* Sr2Zn3Al5 (P-4m2): BEEF-vdW volume 21.6 Å³ per atom
* NO2 (P-1), at 3 GPa: r2SCAN+D3(BJ) volume 11.0 Å³ per atom [lab value: NO2 (P21/c) at ambient pressure: volume 13.54 Å³/atom (228 K, diffraction)]
* monoclinic MoWCo3 (Cc, No. 9): PET-OMat-S (machine-learned potential) volume 12.6 Å³ per atom
* monoclinic ScSb3Se4TeS (Pm, No. 6), under 1.5 GPa pressure: r2SCAN+D3(BJ) volume 26.1 Å³ per atom
* cubic Ag7In (Fm-3m, No. 225): r2SCAN volume 17.8 Å³ per atom
* hexagonal TaWMo2Co12 (P-6m2, No. 187), (0001)-plane biaxial strain: -2%: r2SCAN volume 11.1 Å³ per atom
* α-cristobalite SiO2: rev-vdW-DF2 volume 13.5 Å³ per atom [lab value: volume 14.27 Å³/atom (296 K, diffraction)]
* orthorhombic C3H20N4O10 (Fmm2, No. 42), under 4 GPa pressure: r2SCAN+D3(BJ) volume 7.0 Å³ per atom [lab value: C3H20N4O10 (Fmm2) at ambient pressure: volume 8.10 Å³/atom (diffraction)]
* RuSi (P63/mmc): r2SCAN volume 14.1 Å³ per atom
* CdMg4O5 (I4/mmm): r2SCAN volume 10.3 Å³ per atom
* tetragonal W5Ge3 (I4/mcm, No. 140), (001)-plane biaxial strain: -1%: PBEsol volume 14.8 Å³ per atom
* rhombohedral LaPdCuGa (R3m, No. 160): r2SCAN+SOC volume 20.2 Å³ per atom
* hexagonal BeAl2P2 (P63/mmc, No. 194): MACE-MPA-0 (machine-learned potential) volume 17.2 Å³ per atom
* B1 InN: SevenNet-l3i5 (machine-learned potential) volume 13.1 Å³ per atom [lab value: InN (P63mc): volume 15.39 Å³/atom (diffraction)]
* rhombohedral TaPd (R-3m, No. 166): EAM (force field) volume 16.7 Å³ per atom
* triclinic C10H14MgN4O8 (P-1, No. 2), (001)-plane biaxial strain: -1.5%: SevenNet-l3i5+D3(BJ) (machine-learned potential) volume 9.0 Å³ per atom [lab value: unstrained C10H14MgN4O8 (P-1): volume 9.69 Å³/atom (293 K, diffraction)]